DFT results

crystal & space group & system & theory & remark & result & expt. \\
\hline
PbRh$_{2}$Sn$_{3}$ & Fmm2 & at 6 GPa & WC & - & N(E) within ~0.2 eV of E$_{F}$ 0.399 states/eV per atom & - \\
B$_{3}$O$_{6}$P & C2 & - & revTPSS & - & computed E$_{g}$^dir 4.893 eV & - \\
HfCoAl5 & P4/mmm & - & GGA-PBEsol & - & average volume per atom 15.7 Å³ per atom & - \\
2H-Se$_{2}$W & - & +3% shear strain between [11-20] and [0001] & rVV10 & - & computed E$_{g}$^dir 1.413 eV & unstrained Se2W (2H, P63/mmc): smallest direct gap = 1.71 eV (77 K, A exciton transition energy, exciton binding not added) \\
CuGaZn$_{2}$ & P6$_{3}$/mmc & - & PET-OMat-S (machine-learned potential) & - & polycrystalline shear modulus in the Voigt-Reuss-Hill approximation 22.47 GPa; Hill-averaged Young's modulus 61.50 GPa; C$_{11}$ 115.8 GPa; C$_{12}$ 80.79 GPa; C$_{13}$ 39.14 GPa; C$_{33}$ 151.5 GPa & - \\
Ga5BP6 & Pmm2 & - & r2SCAN meta-GGA & without LO-TO splitting & highest-frequency Γ mode without LO–TO splitting 663 cm-1 & - \\
Ge$_{2}$MoSi$_{2}$Ti & Amm2 & +2% uniaxial strain along [001], other dimensions held & CHGNet 0.3.0 (machine-learned potential) & - & frequency of the lowest Γ-point optical mode (negative values denote imaginary frequencies) 30.55 cm-1 & - \\
O$_{4}$TaY & I4$_{1}$/amd & - & WC & doubtful: it includes the strain energy of another functional's geometry & heat of formation -3.36 eV per atom & O4TaY (M' monoclinic, P2/c): formation enthalpy = -2067 kJ/mol (powder, 298 K, oxide melt solution calorimetry with literature oxide enthalpies) \\
Ba$_{3}$Hf$_{4}$O$_{12}$Sr & Amm2 & +2.4% biaxial strain in the (001) plane & HSE12 & - & computed E$_{gap}$ 5.63 eV & - \\
Al2PSb & Pmc21 & -1.2% uniaxial strain along [001] & r2SCAN+D3(BJ)-ATM & without LO-TO splitting & highest-frequency Γ mode without LO–TO splitting 435 cm-1 & - \\
Cs$_{2}$H$_{4}$Pd & P4$_{2}$/mnm & - & optB88-vdW & - & average volume per atom 23.5 Å³ per atom & - \\
Zn5S3Te2 & C2 & - & r2SCAN meta-GGA & - & average nearest-neighbor distance around Zn (CN = 4) 2.464 Å & - \\
Ti3MoCo2 & P4/mmm & - & MS-B86bl & - & average volume per atom 13.9 Å³ per atom & - \\
AlNb$_{4}$Ru$_{3}$ & P4/mmm & - & GGA-PBEsol & - & average volume per atom 15.8 Å³ per atom & - \\
Al$_{3}$B$_{2}$Sb$_{5}$ & Imm2 & - & r2SCAN meta-GGA & - & heat of formation 0.10 eV per atom & - \\
MgSc$_{4}$Sn$_{4}$Zn$_{3}$ & Imm2 & - & GGA-PBEsol & - & average volume per atom 19.9 Å³ per atom & - \\
AgPbSc & F-43m & - & DFT-LDA & - & frequency of the lowest Γ-point optical mode (negative values denote imaginary frequencies) 147.2 cm-1 & - \\
TiZrB2 & Amm2 & - & r2SCAN+rVV10 & - & N(E) within ~0.2 eV of E$_{F}$ 0.625 states/eV per atom; average Fermi velocity 3.464 10⁵ m/s; Drude ħω_p (rms average over x, y and z) 4.551 eV; (ρλ)_avg over directions 10.22 10⁻¹⁶ Ω m² & - \\
Li$_{3}$PTe$_{4}$ & P-43m & - & PET-OMAD-S (machine-learned potential) & - & isotropic aggregate V$_{P}$ 1.961 km/s; transverse sound velocity v$_{t}$ of the polycrystalline aggregate 1.011 km/s; Debye temperature Θ$_{D}$ from the average sound velocity 100.3 K & - \\
Na2InRhCl6 & R3 & on the lattice of Na2LiRhCl6 & GGA-PBEsol & - & frequency of the lowest Γ-point optical mode (negative values denote imaginary frequencies) 69.01 cm-1 & - \\
CMo$_{2}$NZr$_{2}$ & P2/m & - & SG4 & - & N(E) within ~0.2 eV of E$_{F}$ 0.437 states/eV per atom & - \\
Ag$_{3}$HfNaS$_{4}$ & P-43m & - & r2SCAN meta-GGA & - & static k value 6.8 & - \\
Hf$_{4}$MgZn & P4/mmm & - & HSEsol & - & computed E$_{gap}$ 0.00 eV & - \\
Hf$_{2}$W & I4/mmm & - & HSE06 hybrid DFT & - & N(E) within ~0.2 eV of E$_{F}$ 0.962 states/eV per atom; average Fermi velocity 3.869 10⁵ m/s & - \\